Computed values

Q: What does MACE-MPA-0 (machine-learned potential) give for NaPd2O3 (R-3m)?
A: The lowest optical phonon at the zone centre (negative if imaginary) is 95.02 cm⁻¹.

Q: What does GGA-PBE give for RhCu (Cmmm) (at 12 GPa)?
A: The volume is 12.7 Å³/atom.

Task: estimate the HSE06@PBE result for monoclinic Ag6Cl2STe (C2).
Answer: calculated band gap 1.41 eV

Q: What does GGA-PBEsol give for tetragonal O6PbSrTi2 (P4/mmm)?
A: The volume is 11.9 Å³/atom.

Task: estimate the GGA-PBEsol result for Ni (remark: doubtful).
Answer: bulk modulus 228 GPa
Measurements on it find a bulk modulus of 187.6 GPa (0 K).

Q: What does LDA give for BaSrTi2O6 (Fm-3m)?
A: The calculated band gap is 1.76 eV.
Measurements on Ba0.5Sr0.5TiO3 (alloy, Pm-3m) find an optical gap of 3.05 eV (film, spin-coated at 5500 rpm on Si(100), annealed 850 C, reflectance Tauc plot).

Q: What does GGA-PBE give for rhombohedral O3TiV (R-3)?
A: The calculated band gap is 0.22 eV.

Q: What does r²SCAN give for rhombohedral AlBiO6Sc2 (R3)?
A: The volume is 11.9 Å³/atom.

Task: estimate the PET-OMat-S (machine-learned potential) result for Rb2GeS3 (C2/m) (+1.5% biaxial strain in the (001) plane).
Answer: energy relative to the unstrained cell 1.223 meV/atom and mean in-plane stress, positive in tension 0.383 GPa

Q: What does GGA-PBE give for NaFeAs (P4/nmm) (-2% biaxial strain in the (001) plane)?
A: The lattice constant a is 3.875 Å, the lattice constant c is 7.119 Å, the density is 4.776 g/cm³, the mean distance to the nearest neighbour is 2.573 Å, the shortest distance from Na to its first shell of neighbours is 2.958 Å and the longest distance from Na to its first shell of neighbours is 3.241 Å.
Experiment gives unstrained NaFeAs (tetragonal, P4/nmm) a = 3.945, c = 6.997 Å (above structural transition at 52 K).

Q: What does r²SCAN give for rhombohedral Al2BGa2P5 (R3m) (uniaxially strained by -4.5% along [11-20], zero transverse strain)?
A: The hole mass (harmonic mean over directions) is 0.303 m_e.

Q: What does GGA-PBE give for rhombohedral Au4MgS6 (R-3m)?
A: The volume is 26.6 Å³/atom.

Q: What does GGA-PBE give for orthorhombic Ca2Sn?
A: The lattice constant a is 7.804 Å, the lattice constant b is 5.131 Å, the lattice constant c is 9.600 Å, the density is 3.437 g/cm³, the mean distance to the nearest neighbour is 3.223 Å and the shortest distance from Sn to its first shell of neighbours is 3.160 Å.
In experiments on Ca2Sn (Pnma), a = 7.975, b = 5.044 Å (experimental column, on the paper's own axes) and the density is 3.47 g/cm³ (single crystal, 273 K).

Task: estimate the r²SCAN result for Mg2Zn3O5 (Cm) (-1.2% biaxial strain in the (001) plane).
Answer: mean electron mass 0.28 m_e

Q: What does r²SCAN give for trigonal F6K2Ti (P-3m1) (remark: without LO-TO splitting)?
A: The top optical phonon is 605 cm-1.
Experimentally, F6K2Ti (P-3m1) has a highest zone-centre phonon of 614 cm⁻¹ (trigonal, powder, Raman and INS).

Q: What does GGA-PBEsol give for monoclinic ordered Ga0.5Al0.5Sb (Pm) (uniaxial strain ∥ [010]: -1.6%)?
A: The hole mass (harmonic mean over directions) is 0.082 m_e, the energy relative to the unstrained cell is 1.966 meV/atom and the uniaxial stress, positive in tension is -1.335 GPa.

Task: estimate the rev-vdW-DF2 result for orthorhombic AlGa2N3 (Imm2) ((001) in-plane biaxial strain of +0.5%).
Answer: volume 11.3 Å³/atom

Q: What does CHGNet 0.3.0 (machine-learned potential) give for SnGeO4 (Cmmm) (+3% biaxial strain in the (010) plane)?
A: The energy relative to the unstrained cell is 27.96 meV/atom and the mean in-plane stress, positive in tension is 12.39 GPa.

Task: estimate the GGA-PBE result for tetragonal AsBaY (I4/mmm) ((110) in-plane biaxial strain of +2%).
Answer: volume 30.1 Å³/atom

Task: estimate the PET-OMat-S (machine-learned potential) result for InGaSb2 (P3m1).
Answer: energy of formation -0.10 eV/atom

Task: estimate the GGA-PBEsol result for Ag.
Answer: elastic constant C44 54.33 GPa
As measured, Ag (Fm-3m) has a C44 of 43.7 GPa (single crystal, 293 K, isothermal).

Q: What does PW91 give for perovskite F3FeK (remark: not the ground state)?
A: The net moment is 0.00 μB/atom.

Task: estimate the GGA-PBE result for Hf6AlC7 (R-3m).
Answer: energy of formation -0.76 eV/atom

Q: What does GLLB-SC give for KInTe2 (I4/mcm) (+4.5% biaxial strain in the (110) plane)?
A: The mean electron mass is 0.39 m_e.

Q: What does rVV10 give for orthorhombic BiNbO6Pb2 (Pmm2)?
A: The volume is 17.4 Å³/atom.

Q: What does GGA-PBEsol give for tetragonal Al8LuMn4 (I4/mmm) (sheared by +2.4% between the [110] and [001] axes)?
A: The density of states within about 0.4 eV of the Fermi level is 0.666 states/eV per atom, the energy relative to the unstrained cell is 2.167 meV/atom and the shear stress is 2.049 GPa.

Q: What does GGA-PBEsol give for orthorhombic ordered Ga0.5Al0.5N (Pmc21)?
A: The volume is 10.9 Å³/atom.

Task: estimate the GGA-PBE result for trigonal GaLiS2 (P3m1) (remark: without LO-TO splitting).
Answer: top optical phonon 451 cm-1

Task: estimate the PET-OMat-S (machine-learned potential) result for monoclinic ordered NiGe0.375Si0.625 (Pm) ((001) in-plane biaxial strain of -1.5%).
Answer: energy relative to the unstrained cell 4.045 meV/atom and mean in-plane stress, positive in tension -3.456 GPa

Q: What does PBE+U give for monoclinic La2NiO7Tm2 (C2/m)?
A: The energy of formation is -3.42 eV/atom.

Task: estimate the LDA result for Pb2NI (R-3m).
Answer: bulk modulus 61 GPa

Task: estimate the GGA-PBEsol result for beta-HfMo2O8 (ε_biax = +2% in the (001) plane, all other strains zero).
Answer: energy relative to the unstrained cell 7.249 meV/atom and mean in-plane stress, positive in tension 4.816 GPa